vdW-DF-C09 gives a (010)-oriented surface of mercury zinc sulfide (HgZnS2) (Pmc2_1, #26) (13.8 Å thick film) an ionization potential of 5.7 eV.
r2SCAN+SOC gives a phosphorus-for-sulfur substitution (P_S) (5-fold site) in indium sulfide (In3S4) (P-1, #2) (1-in-20 replacement) a density of states within about 0.4 eV of the Fermi energy of 0.177 states/eV per atom.
r2SCAN meta-GGA predicts that a neutral As vacancy (site 2 of 7) in In4GaAl2As7 (R3m) (42-atom cell) has an average outward displacement of the defect's nearest neighbors of -0.148 Å and a maximum atomic displacement in the host lattice of 0.852 Å.
In the lab, BaSi2 (Pnma) shows a = 8.92, b = 6.75, c = 11.57 Å (diffraction, on the paper's own axes). HSE06 hybrid DFT gives orthorhombic BaSi2 (Pnma, #62) a cell parameter a of 8.989 Å, a length of lattice vector b of 6.736 Å and a length of lattice vector c of 11.55 Å.
HSE06 hybrid DFT predicts that a neutral tungsten-on-zinc antisite defect (W_Zn) in W2Ir3Zn intermetallic (P4/mmm, #123) (24 atoms per supercell, pure elements as reference) (remark: doubtful: it includes the strain energy of another functional's geometry) has an E_f of 0.7 eV.
HSE06 hybrid DFT predicts that a (11-20)-oriented surface of beryllium zinc sulfide (BeZnS2) (Cm, #8) (5.4 Å thick film) has an avg. NN distance rNN of 2.104 Å, a film thickness measured between the outermost atomic centers of 4.045 Å and a shortest interatomic distance of 2.018 Å.
PET-MAD-S 1.6 (machine-learned potential) predicts that NbV3Rh4In2 intermetallic (Amm2, #38) has a heat of formation of -0.4 eV atom⁻¹.
r2SCAN+D3(BJ) predicts that hafnium niobium telluride (Hf2NbTe2) (I4/mmm, #139) has a density of states within about 0.2 eV of the Fermi energy of 0.443 states/eV per atom.
HISS gives a chlorine-for-fluorine substitution (Cl_F) in thallium manganese aluminum fluoride (TlMnAlF6) (P312, #149) (1-in-18 replacement) a calculated maximum gap around the Fermi energy of 5.914 eV, a calculated energy of the lowest unoccupied state relative to the highest occupied state of 5.914 eV, a total spin magnetic moment of the cell of 15 μB and a maximum atom-resolved spin moment of 4.483 μB.
r2SCAN meta-GGA predicts that a (100)-oriented surface of La2 N3 O1 Ta1 (Immm, #71) (5.9 Å thick film) has a surface energy of 1.6 J/m².
HSE06 hybrid DFT predicts that a neutral arsenic vacancy defect (Vac_As) (site 3 of 3) in Al7 As3 P3 Sb1 (Imm2, #44) (supercell of 28 atoms) (remark: doubtful) has a total spin magnetic moment of the cell of 0.000 μB and a maximum atom-resolved spin moment of 0.000 μB.
HSE06 hybrid DFT gives a (100) film of TiPt8 (about 8 Å thick, with Rh for the outermost Pt) a WF of 4.2 eV.
optB88-vdW gives the (11-20) surface of BaPtAl2 (R3m) (4.4 Å film) (remark: doubtful: it includes the strain energy of another functional's geometry) a surface energy of 0.9 J/m².
r2SCAN meta-GGA predicts that a neutral Ta-on-Fe antisite in Ta5Mo4Fe (P4/mmm) (40-atom cell, from the pure elements) has an E_f of 0.4 eV.
r2SCAN+SOC gives an indium-for-magnesium substitution (In_Mg) in SrMg2Rh intermetallic (Cmcm, #63) (1-in-16 replacement) (remark: doubtful: it includes the strain energy of another functional's geometry) a ΔE_sub of -0.6 eV.
r2SCAN meta-GGA predicts that a neutral aluminum self-interstitial (Al_i) in RuPt2CuAl2 intermetallic (P-4m2, #115) (supercell of 24 atoms) has a maximum atomic displacement in the host lattice of 2.373 Å.
HSE06 hybrid DFT gives As1 Li2 Na1 O4 (Pmn2_1, #31) a mean atomic volume of 12 Å³ per atom.
r2SCAN meta-GGA gives a (001)-oriented surface of barium platinum phosphide (Ba4PtP) (C2/c, #15) (6.3 Å thick film) an avg. NN distance rNN of 3.073 Å, a film thickness measured between the outermost atomic centers of 3.344 Å and a shortest interatomic distance of 3.050 Å.
rev-vdW-DF2 predicts that a (001)-oriented surface of gold copper germanide (Au4Cu4Ge) (I4/mmm, #139) (5.7 Å thick film) has a WF of 4.9 eV.
AK13 predicts that a zirconium-for-lithium substitution (Zr_Li) in ferroelectric LiNbO3 (1-in-8 replacement) (remark: doubtful) has a total spin magnetic moment of the cell of 3.003 μB and a maximum atom-resolved spin moment of 0.455 μB.
r2SCAN meta-GGA gives In4Te3S (Fmm2) (remark: doubtful: the gap is so narrow that the bands may be inverted) an average electron effective mass of 0.49 m_0.
r2SCAN meta-GGA gives the (11-20) surface of Ba2AuCuAs2 (P-6m2) (6.6 Å film) an ionization potential of 3.5 eV.
HSEsol predicts that a (010)-oriented surface of cadmium mercury zinc sulfide (Cd2HgZn2S5) (Cm, #8) (4.0 Å thick film) has an ionization potential of 6.5 eV.
rVV10 gives an ultrathin sheet of CdI2-type CaI2 (P-3m1, #164) (4-layer stack) an ionization potential of 6.5 eV.
HSE06 hybrid DFT gives a neutral Cu vacancy in AgCuAl6 (Fm-3m) (32-atom cell) (remark: doubtful) a density of states within about 0.4 eV of the Fermi energy of 0.340 states/eV per atom.
mBEEF gives Ni3Si4 (P-1) a density of states within about 0.4 eV of the Fermi energy of 0.312 states/eV per atom.
Measurements on bulk Bi2O3 (α, monoclinic, P21/c) find a band gap of 2.8 eV. HSE06 hybrid DFT predicts that a (010)-oriented surface of bismuth oxide (Bi2O3) (Pbcn, #60) (5.2 Å thick film) has a calculated band-gap energy of 4.0 eV.
r2SCAN meta-GGA gives the (100) surface of La2NBi (P4/nmm) (7.2 Å film) a WF of 2.9 eV.
HSE06 hybrid DFT predicts that a copper-for-aluminum substitution (Cu_Al) in Ni3ZnAl2 intermetallic (P4/mmm, #123) (1-in-8 replacement) has a density of states within about 0.4 eV of the Fermi energy of 0.378 states/eV per atom.
r2SCAN+D3(BJ) predicts that an indium-for-antimony substitution (In_Sb) in scandium tin antimonide (Sc10Sn3Sb3) (P31m, #157) (1-in-9 replacement) has a density of states within about 0.4 eV of the Fermi energy of 0.730 states/eV per atom.
HSE06 hybrid DFT predicts that a neutral Sn vacancy in ZrSnPtS6 (Cm) (36-atom cell) has a calculated maximum gap around the Fermi energy of 1.180 eV and a calculated energy of the lowest unoccupied state relative to the highest occupied state of 1.180 eV.
HSEsol+SOC gives the (100) surface of BiSO (I4/mmm) (3.9 Å film) an ionization potential of 5.8 eV.